DFT results

With DFT-PBEsol, we obtain for Ta3NbO10 (space group Amm2) a CBM effective mass of 0.86 m0. With DFT-PBE, we obtain for KLuS2 (space group R-3m) a CBM effective mass of 0.54 m0. Calculations on Pt2TiSi (space group Pmc21) with DFT-PBE yield a mean atomic volume of 15.5 A^3/atom. Experiment gives CrScO3 (Pnma) an ordered moment of 2.7 μB (for Cr, 1.5 K, neutron powder diffraction). Calculations on CrScO$_3$ (space group R3c, rhombohedral) (FM ordering) with HSEsol yield a highest spin moment of any atom of 2.896 μB.